First-principles data

* CuAu-ordered GaP0.5As0.5: DFT-r2SCAN calculated lowest direct band-gap energy E_dir 1.535 eV [experiment: GaP0.5As0.5 (alloy, F-43m): smallest direct gap 2.04 eV (polycrystal, 1e+17 carriers per cm³, 300 K, electroreflectance)]
* ordered AlP0.5As0.5 in P-4m2: optB86b-vdW calculated lowest direct band-gap energy E_dir 1.479 eV
* ordered Mg0.5Zn0.5Te in P3m1: PBE0@PBE calculated lowest direct band-gap energy E_dir 2.811 eV
* SnHfO3 in I4/m: DFT-PBE calculated lowest direct band-gap energy E_dir 1.537 eV
* Mg4TeO7 in F-43m, -3.6% biaxial strain in the (001) plane: HSE06@PBE calculated lowest direct band-gap energy E_dir 2.523 eV
* antifluorite Li2S, biaxially strained by +2.4% in the (110) plane: PBE0@PBE calculated lowest direct band-gap energy E_dir 5.656 eV
* BiNbO4 in P-1: DFT (LDA) calculated lowest direct band-gap energy E_dir 2.617 eV [experiment: band gap 3.36 eV (powder, diffuse reflectance)]
* ZnSiN2 in P3m1, biaxially strained by +1.2% in the (0001) plane: PBE0@PBE calculated lowest direct band-gap energy E_dir 2.822 eV
* WMoS2Se2, two-dimensional crystal, uniaxial strain of +1.6% parallel to the shortest primitive vector: DFT-PBE calculated lowest direct band-gap energy E_dir 1.439 eV
* Sr2BN2Br in R-3m: DFT-PBE calculated lowest direct band-gap energy E_dir 2.937 eV
* Sr2ZrSnO6 in P4/m, +2% biaxial strain in (001), no Poisson relaxation: DFT-PBE calculated lowest direct band-gap energy E_dir 3.515 eV
* β-Sn3N4 in P63/m, -2% biaxial strain in the (0001) plane: HSEsol calculated lowest direct band-gap energy E_dir 1.476 eV [experiment: unstrained Sn3N4 (Fd-3m): band gap 1.6 eV (powder, soft X-ray absorption and emission spectroscopy)]
* TiO2 in Fd-3m, +2.4% biaxial strain in (001), no Poisson relaxation: DFT-PBEsol calculated lowest direct band-gap energy E_dir 3.063 eV [experiment: unstrained TiO2 (anatase, I41/amd): smallest direct gap 3.5 eV]
* PtSn2Nb2S10 in Cm: PBE0@PBE (remark: doubtful: the step to a band edge, which was taken from another method's bands, may not hold here) calculated lowest direct band-gap energy E_dir 0.997 eV
* Ba2SnZrO6 in P4/mmm: TPSS calculated lowest direct band-gap energy E_dir 2.821 eV [experiment: BaZr0.5Sn0.5O3 (alloy, Pm-3m): band gap 4.2 eV (UV-vis diffuse reflectance at room temperature)]
* LiNa2CuSe2 in P-6m2: DFT-PBEsol calculated lowest direct band-gap energy E_dir 0.279 eV
* SiSn in P63mc, +1% biaxial strain in the (0001) plane: DFT-HSE06 calculated lowest direct band-gap energy E_dir 0.523 eV
* GeBi3SbTe7 in P3m1, +1.2% uniaxial strain along [11-20]: DFT (LDA) calculated lowest direct band-gap energy E_dir 0.254 eV
* ordered Mg0.25Cd0.75O in P-43m: HSE06@PBE calculated lowest direct band-gap energy E_dir 1.716 eV
* Hf2ZrSiO8 in C222, at the lattice parameters of Hf2ZrTiO8: HSE03 calculated lowest direct band-gap energy E_dir 5.263 eV
* BaSrTi2O6 in Pm, uniaxially strained by -3% along [100]: revPBE calculated lowest direct band-gap energy E_dir 2.414 eV [experiment: BaSrTi2O6 (alloy, Pm-3m): smallest direct gap 3.96 eV (film, optical transmittance)]
* w-BAs, +2% biaxial strain in (0001), no Poisson relaxation: HSE06@PBE calculated lowest direct band-gap energy E_dir 2.377 eV [experiment: unstrained BAs (F-43m): smallest direct gap 4.12 eV (298 K, ellipsometry)]
* PbSnTe2 in P4/mmm, uniaxially strained by +1.6% along [001]: DFT-r2SCAN calculated lowest direct band-gap energy E_dir 0.252 eV
* 2H-CuAlO2 in P63/mmc, +1% biaxial strain in the (0001) plane: DFT-HSE06 calculated lowest direct band-gap energy E_dir 3.982 eV